First-principles data

HSE06 run on Mg4PdZn2 (R-3m), (0001) surface, 14.4 Å film finished: work function φ = 3.38 eV
AM05 run on AgCu3 (R-3m, no. 166), (11-20) face, t_film = 6.6 Å (remark: doubtful) finished: average DOS within approximately ±0.2 eV of the Fermi level = 0.268 states/eV per atom
GGA-PBEsol run on SiGe2N4 (P2_1/m, no. 11), (010) face, t_film = 4.5 Å finished: calculated band-gap energy = 0.53 eV
GGA-PBEsol run on Cd5S2Se3 (Imm2), (100) surface, 4.2 Å film finished: surface energy per unit area = 0.31 J m⁻²
HSE06 run on Pb4S3Se (P21/m), (010) surface, 8.4 Å film finished: ⟨dNN⟩ = 2.741 Å, vertical distance between the film's topmost and bottommost nuclei = 6.524 Å, minimum atomic pair distance r_min = 2.715 Å
r²SCAN run on K2NiF4-type barium orthostannate finished: atomic volume = 16.5 Å³/atom; vs lab value: volume 16.17 Å³/atom (diffraction)
rigid-ion Morse (force field) run on Sr2SiO4 (strontium orthosilicate) (Fddd, no. 70) (remark: without LO-TO splitting) finished: highest-frequency Γ mode without LO–TO splitting = 885 cm^-1
OFR2 run on CaScAuSe3 (P2_1/m, no. 11), In dopant on a Ca site (In_Ca), substituted fraction x = 1/4 finished: calculated energy gap between occupied and unoccupied states = 0.000 eV
HSE06 run on La5Si3O (P6_3/mcm, no. 193), S dopant on an O site (S_O), substituted fraction x = 1/4 finished: average DOS within approximately ±0.4 eV of the Fermi level = 0.436 states/eV per atom
r²SCAN+D3(BJ) run on RhZn2Ga (P6_3/mmc, no. 194), (0001) face, t_film = 7.9 Å (remark: doubtful) finished: average DOS within approximately ±0.2 eV of the Fermi level = 0.418 states/eV per atom
r²SCAN-L run on Ti3Ir2Sn3 (P-62m), Sc substituting for Ti, 1 in 9 finished: average DOS within approximately ±0.4 eV of the Fermi level = 0.711 states/eV per atom
r²SCAN+SOC run on TaTi2C2Si (P-3m1, no. 164), neutral B interstitial (B_i), 48-atom simulation cell finished: average DOS within approximately ±0.4 eV of the Fermi level = 0.299 states/eV per atom
HSE06 run on Zr3Fe2Cu (P4/mmm, no. 123), (110) face, t_film = 8.8 Å finished: calculated band-gap energy = 0.00 eV
HISS run on MgMo4Ir5 (P4/mmm, no. 123), (101) face, t_film = 11.0 Å finished: calculated band-gap energy = 0.00 eV
HSE06 run on Ba2Ir3O8 (C2/m, no. 12), (110) face, t_film = 11.1 Å (remark: doubtful: it includes the strain energy of another functional's geometry) finished: surface energy per unit area = 0.74 J m⁻²
HSE06 run on KAgRuCl6 (P312, no. 149), neutral He interstitial (He_i), 27-atom simulation cell finished: calculated energy gap between occupied and unoccupied states = 1.232 eV, total magnetization of the cell = 6 μB, largest local magnetic moment (spin contribution) = 1.512 μB
HSE12s run on WAl5 (P6_322, no. 182), Re dopant on an Al site (Re_Al) (site 2 of 3), 10% Re substitution finished: average DOS within approximately ±0.4 eV of the Fermi level = 0.270 states/eV per atom
r²SCAN run on Rb2HgO2 (I4/mmm, no. 139) finished: lattice constant a = 4.135 Å, cell length c = 14.25 Å; vs lab value: a = 4.13, c = 14.19 Å (diffraction)
r²SCAN run on Ru3Co2Ni (P3m1) finished: formation energy from the elements = 0.10 eV atom⁻¹
WC run on HgSnBi2 (Fm-3m), (110) surface, 13.5 Å film (remark: doubtful) finished: average DOS within approximately ±0.2 eV of the Fermi level = 0.443 states/eV per atom
HSE12s+SOC run on Sc2ZrGaN (P4/mmm, no. 123), neutral Zr vacancy defect (Vac_Zr), 30-atom simulation cell finished: average DOS within approximately ±0.4 eV of the Fermi level = 0.409 states/eV per atom
r²SCAN run on InGa5Sb3As3 (Pmm2, no. 25) finished: atomic volume = 26.7 Å³/atom
r²SCAN+rVV10 run on MgCo6GaC2 (Fm-3m, no. 225), neutral Ga vacancy defect (Vac_Ga), pure-element reservoirs, 40-atom supercell finished: E_f = 3.03 eV
HISS run on ZrIr (Cmcm, no. 63), (001) face, t_film = 8.6 Å finished: work function φ = 4.28 eV